Calculated properties

Ta5Al2C3 (R-3m), on the lattice of Hf5Al2C3 by LAK -> DOS near E_F (about ±0.2 eV) 0.321 states/eV per atom
hcp Zn, at 15 GPa by SCAN -> DOS near E_F (about ±0.2 eV) 0.163 states/eV per atom, average Fermi velocity 12.37 10⁵ m/s
CoFe (Cmmm), +4.5% uniaxial strain along [100] by WC -> DOS near E_F (about ±0.2 eV) 0.940 states/eV per atom, average Fermi velocity 3.589 10⁵ m/s, degree of spin polarisation around E_F -61.46 %, highest spin moment of any atom 2.595 μB; vs measured: unstrained Fe0.5Co0.5 (alloy): ordered moment 2.9 μB (for Fe, neutron diffraction)
B2 NiMn by DFT-r2SCAN -> DOS near E_F (about ±0.2 eV) 0.511 states/eV per atom, average Fermi velocity 4.174 10⁵ m/s, degree of spin polarisation around E_F -37.36 %, highest spin moment of any atom 3.852 μB
Ti-Mo compound TiMo (Cmmm), +1.12% shear strain between [100] and [010] by WC -> DOS near E_F (about ±0.2 eV) 1.144 states/eV per atom, average Fermi velocity 4.634 10⁵ m/s
CoAs (cobalt arsenide) (Pnma) by DFT-r2SCAN -> DOS near E_F (about ±0.2 eV) 0.561 states/eV per atom
B2 TiRh (Pm-3m) by DFT-PBEsol -> DOS near E_F (about ±0.2 eV) 1.383 states/eV per atom, average Fermi velocity 3.500 10⁵ m/s
PtNiSi (F-43m) by DFT-r2SCAN -> DOS near E_F (about ±0.2 eV) 0.565 states/eV per atom, average Fermi velocity 7.212 10⁵ m/s
Li-Pd-Sn compound LiPd2Sn (Fm-3m) by rev-vdW-DF2 -> DOS near E_F (about ±0.2 eV) 0.422 states/eV per atom, average Fermi velocity 8.282 10⁵ m/s, G_H 17.59 GPa, E_VRH 49.97 GPa, C11 106.8 GPa, C12 103.5 GPa
L12 FeNi3 by DFT-PBEsol -> DOS near E_F (about ±0.2 eV) 0.747 states/eV per atom, average Fermi velocity 3.181 10⁵ m/s, degree of spin polarisation around E_F -60.09 %, G_H 108.1 GPa, E_VRH 279.3 GPa, C11 312.6 GPa; vs measured: C11 250.8 GPa (rectangular parallelepiped resonance)
CoPdSi2 (cobalt palladium silicide) (P21/m), +2.4% shear strain between [100] and [010] by DFT-PBE -> DOS near E_F (about ±0.2 eV) 0.329 states/eV per atom, strain energy 2.443 meV/atom, shear stress 2.433 GPa
Ta-Ni-Cu-Ga compound TaNi3Cu3Ga (Pmmm), at 12 GPa by optB88-vdW -> DOS near E_F (about ±0.2 eV) 0.917 states/eV per atom